Calculated properties

PBE+U run on Ag₂CdVF₇ (Imma, No. 74) finished: V/N = 16 Å3/atom
r2SCAN meta-GGA run on Ti₂ZrCN₂ (I4/mmm, No. 139) finished: a-axis length = 3.149 Å, cell parameter along the c axis = 13.06 Å, density ρ = 5.821 g cm⁻³, mean distance to the closest neighbouring atom = 2.118 Å, shortest Zr nearest-neighbour distance = 2.227 Å, longest Zr–X distance (X = first-shell neighbor) = 2.253 Å
SevenNet-0 (machine-learned potential) run on MoMnNi₂ (P4/mmm, No. 123) (remark: not the ground state; doubtful: it relaxed to a cell whose proportions differ from the given one's by over 8%) finished: V/N = 13 Å3/atom
DFT (PBEsol) run on LaBiAl2O6 (I-42m) (remark: doubtful: it includes the strain energy of another functional's geometry) finished: formation enthalpy = -2.9 eV atom⁻¹
DFT (PBEsol) run on matlockite-type BaFCl (P4/nmm) finished: Hill shear modulus = 20.55 GPa, Hill-averaged Young's modulus = 53.93 GPa, elastic constant C11 = 77.78 GPa, elastic constant C12 = 26.96 GPa, elastic constant C13 = 38.41 GPa [experiment: C11 = 71.9 GPa (sound velocities), C12 = 28.2 GPa (sound velocities), C13 = 31.9 GPa (sound velocities)]
DFT-LDA run on MoNbSe₄ (P6̄m2, No. 187), (0001) in-plane biaxial strain of -1.6% finished: near-Fermi-level density of states (DOS, window half-width ≈ 0.2 eV) = 0.470 states/eV per atom
DFT (PBE) run on Al₅Co₂MnPtNi (Pm, No. 6) finished: near-Fermi-level density of states (DOS, window half-width ≈ 0.2 eV) = 0.465 states/eV per atom, spin polarization P close to the Fermi level = -8.62 %, maximum local spin moment = 1.409 μ_B
LAK run on tetranickel nitride (P4̄3m, No. 215), (001) in-plane biaxial strain of +2% finished: near-Fermi-level density of states (DOS, window half-width ≈ 0.2 eV) = 0.829 states/eV per atom
DFT-LDA run on alpha-beryllium chloride finished: electron effective mass = 0.37 m₀
revPBE+D3(BJ) run on InAlPBi (Pmm2, No. 25) finished: min. optical phonon freq. at Γ (imag. as negative) = 15.74 cm⁻¹
CHGNet 0.3.0 (machine-learned potential) run on bcc sodium finished: V/N = 37 Å3/atom [experiment: volume = 37.98 Å³/atom (78 K, diffraction)]
SevenNet-0 (machine-learned potential) run on hcp silver (P6₃/mmc, No. 194), (112̄0) in-plane biaxial strain of -1.5% finished: strain energy E_s = 2.161 meV per atom, mean in-plane normal stress in the tension-positive convention = -1.253 GPa
r²SCAN+rVV10 run on WMoTeSe₃ (P1, No. 1), uniaxial strain ∥ [001]: +2%, transverse dimensions constant finished: calculated band gap = 0.9 eV
PBE0@PBE run on Pb₃AsPO₈ (R3m, No. 160), at 2 GPa finished: calculated smallest valence-to-conduction band gap at the same k-point = 5.314 eV
GLLB-SC run on Mg₂GeSiN₄ (P2₁, No. 4), (010) in-plane biaxial strain of +1% finished: electron effective mass = 0.33 m₀
DFT (PBEsol) run on SiC (Imm2) finished: density ρ = 3.149 g cm⁻³, mean distance to the closest neighbouring atom = 1.804 Å, a-axis length = 2.882 Å, b-axis lattice constant = 3.099 Å, cell parameter along the c axis = 14.20 Å, C-site bond length averaged over the 4 nearest neighbours = 1.814 Å [experiment: SiC (α, P63mc): density = 3.2 g/cm³ (ceramic, sintered)]
DFT-LDA run on Al2PSb (P3m1), -1.5% uniaxial strain along [11-20] finished: strain energy E_s = 1.799 meV per atom, uniaxial normal stress (compression negative) = -1.556 GPa
PET-OMat-S (machine-learned potential) run on Ni4GeSi3 (Pm) (remark: without LO-TO splitting) finished: highest optical phonon frequency at Γ = 392 cm⁻¹
PBE+U run on Lu₂MnO₄ (P4/ncc, No. 130) finished: magnetic moment = 0.0 μB per atom
r2SCAN meta-GGA run on In₄YSc₃N₈ (P3m1, No. 156), (112̄0) in-plane biaxial strain of -3% finished: directionally averaged hole effective mass (harmonic mean) = 1.252 m₀, strain energy E_s = 12.91 meV per atom, mean in-plane normal stress in the tension-positive convention = -3.915 GPa
PET-MAD-S 1.6 (machine-learned potential) run on NaLiB₂F₈ (Amm2, No. 38), (010) in-plane biaxial strain of +1% finished: V/N = 11 Å3/atom
rev-vdW-DF2 run on SnGeO4 (Cmmm) finished: V/N = 11 Å3/atom
DFT (PBEsol) run on Y₂ScInN₄ (R3m, No. 160), (0001) in-plane biaxial strain of -3% finished: ε_zz (z normal to the (0001) plane) = 1.700 %
revPBE run on HfSnSe₄, two-dimensional structure, keeping the HfSnS₄ lattice (remark: doubtful) finished: near-Fermi-level density of states (DOS, window half-width ≈ 0.2 eV) = 0.189 states/eV per atom